{"compound": "NiAs-type manganese selenide", "experiment": "MnSe (F-43m): band gap 3.4 eV (film)", "method": "B3LYP", "theoretical smallest direct gap [eV]": 2.666, "largest atomic spin magnetic moment [Bohr magnetons]": 4.344}
{"compound": "AuO2", "space_group": "Fmmm", "method": "rev-vdW-DF2", "near-Fermi-level density of states (DOS, window half-width ≈ 0.2 eV) [states/eV per atom]": 0.798, "mean Fermi velocity ⟨vF⟩ [10⁵ m/s]": 2.386}
{"compound": "MgTiO3 (magnesium titanate)", "space_group": "No. 99", "method": "r²SCAN", "remark": "doubtful", "directionally averaged hole effective mass (harmonic mean) [m₀]": 1.391}
{"compound": "LaTaO4 (lanthanum tantalate)", "space_group": "No. 31", "method": "r²SCAN", "remark": "doubtful", "directionally averaged hole effective mass (harmonic mean) [m₀]": 1.635}
{"compound": "GeSe (germanium selenide)", "system": "ultrathin sheet, isotropic in-plane strain of +1.5%", "method": "r2SCAN+rVV10", "E_vac − E_VBM [eV]": 4.6}
{"compound": "InScN2", "space_group": "No. 156", "system": "P = 6 GPa", "method": "LDA", "average volume per atom [Å^3/atom]": 14}
{"compound": "cubic Laves phase lanthanum dialuminide", "space_group": "No. 227", "method": "r²SCAN", "remark": "without LO-TO splitting", "highest-frequency Γ mode without LO–TO splitting [cm^-1]": 315}
{"compound": "SbGaS2Te", "space_group": "No. 44", "method": "r²SCAN", "remark": "doubtful: the gap is so narrow that the bands may be crossed or inverted", "theoretical smallest direct gap [eV]": 0.106}
{"compound": "GeSiO4", "space_group": "No. 5", "system": "uniaxial strain ε = +0.75% along [100]", "method": "PBEsol", "remark": "doubtful", "directionally averaged hole effective mass (harmonic mean) [m₀]": 4.571}
{"compound": "magnetite (Fe3O4)", "space_group": "Fd-3m", "system": "+1.6% biaxial strain in the (001) plane, other dimensions held", "method": "PBE", "theoretical energy band gap [eV]": 0.0}
{"compound": "VSiCSn", "system": "ultrathin sheet", "method": "RPBE", "remark": "not the ground state", "near-Fermi-level density of states (DOS, window half-width ≈ 0.2 eV) [states/eV per atom]": 0.805, "electron spin polarization in an energy window around EF [%]": 41.36, "largest atomic spin magnetic moment [Bohr magnetons]": 3.622}
{"compound": "InPbSi", "space_group": "No. 194", "system": "P = 1 GPa", "method": "PBEsol", "near-Fermi-level density of states (DOS, window half-width ≈ 0.2 eV) [states/eV per atom]": 0.423}
{"compound": "Ti4C3N", "space_group": "No. 166", "method": "rSCAN", "near-Fermi-level density of states (DOS, window half-width ≈ 0.2 eV) [states/eV per atom]": 0.195}
{"compound": "vacancy-ordered double perovskite cesium hexachlorostannate", "system": "-3% (110) biaxial strain, out-of-plane dimension fixed", "method": "PBE", "remark": "doubtful", "directionally averaged hole effective mass (harmonic mean) [m₀]": 1.917}
{"compound": "LuCo4B", "space_group": "No. 191", "system": "lattice fixed to that of YCo4B", "method": "PBEsol", "near-Fermi-level density of states (DOS, window half-width ≈ 0.4 eV) [states/eV per atom]": 1.142, "electron spin polarization in an energy window around EF [%]": -54.51, "largest atomic spin magnetic moment [Bohr magnetons]": 1.597}
{"compound": "Hf2Ta3C5", "space_group": "No. 166", "method": "SevenNet-l3i5 (machine-learned potential)", "elastic constant C44 [GPa]": 187.7}
{"compound": "Sc2InN3", "space_group": "No. 164", "method": "r²SCAN", "theoretical smallest direct gap [eV]": 2.497}
{"compound": "MnPS3 (manganese phosphorus trisulfide)", "space_group": "No. 12", "experiment": "band gap 3.0 eV (monoclinic)", "method": "LDA", "theoretical smallest direct gap [eV]": 0.862}
{"compound": "FeCoB2", "space_group": "No. 26", "method": "PBE", "theoretical energy band gap [eV]": 0.0}
{"compound": "GeAs2CTe5", "space_group": "P3m1", "method": "LDA", "remark": "doubtful: it includes the strain energy of another functional's geometry", "E_f [eV per atom]": 0.5}
{"compound": "Ti3C2Si", "space_group": "P63/mmc", "method": "r²SCAN", "near-Fermi-level density of states (DOS, window half-width ≈ 0.4 eV) [states/eV per atom]": 0.297}
{"compound": "SnBi2Te4", "system": "ultrathin sheet", "method": "LDA", "conduction-band effective mass [m₀]": 0.09}
{"compound": "SnCuO2", "space_group": "No. 129", "method": "PBE+D3(BJ)", "remark": "doubtful", "lattice parameter c [Å]": 7.868}
{"compound": "Bi2LuAlO6", "space_group": "No. 123", "method": "PBEsol", "E_f [eV per atom]": -1.9}
{"compound": "PdPtGeSi", "space_group": "No. 6", "system": "biaxial ε∥ = +1.5%, (001) plane", "method": "PBE", "average volume per atom [Å^3/atom]": 16}
{"compound": "Ruddlesden–Popper Li2SrNb2O7", "space_group": "No. 63", "system": "biaxial ε∥ = -0.75%, (001) plane", "method": "vdW-DF2", "theoretical smallest direct gap [eV]": 1.770}
{"compound": "CrMn3Ge4", "space_group": "No. 146", "method": "PET-OMat-S (machine-learned potential)", "G_Hill [GPa]": 84.54, "VRH-averaged elastic modulus E [GPa]": 205.5, "elastic constant C11 [GPa]": 230.0, "elastic constant C12 [GPa]": 60.92, "elastic constant C13 [GPa]": 66.36, "elastic constant C33 [GPa]": 236.7}
{"compound": "CoAgAl2", "space_group": "P4mm", "method": "LDA", "theoretical energy band gap [eV]": 0.0}
{"compound": "LiNiAl2", "space_group": "No. 225", "system": "P = 8 GPa", "method": "PBE", "average volume per atom [Å^3/atom]": 12}
{"compound": "AgAl3", "space_group": "P-6m2", "method": "WC", "average volume per atom [Å^3/atom]": 16}
{"compound": "α-cristobalite-like carbon dioxide", "system": "biaxial ε∥ = -3.6%, (001) plane", "method": "LDA", "directionally averaged hole effective mass (harmonic mean) [m₀]": 1.403}
{"compound": "CoSO4 (cobalt sulfate)", "space_group": "No. 63", "system": "biaxial ε∥ = +2.4%, (100) plane", "experiment": "unstrained CoSO4 (CrVO4 type, Cmcm): ordered moment 3.3 μB (for Co)", "method": "PBE", "largest atomic spin magnetic moment [Bohr magnetons]": 2.515, "E(ε) − E(0) [meV atom⁻¹]": 3.717, "average in-plane stress (tensile positive) [GPa]": 2.230}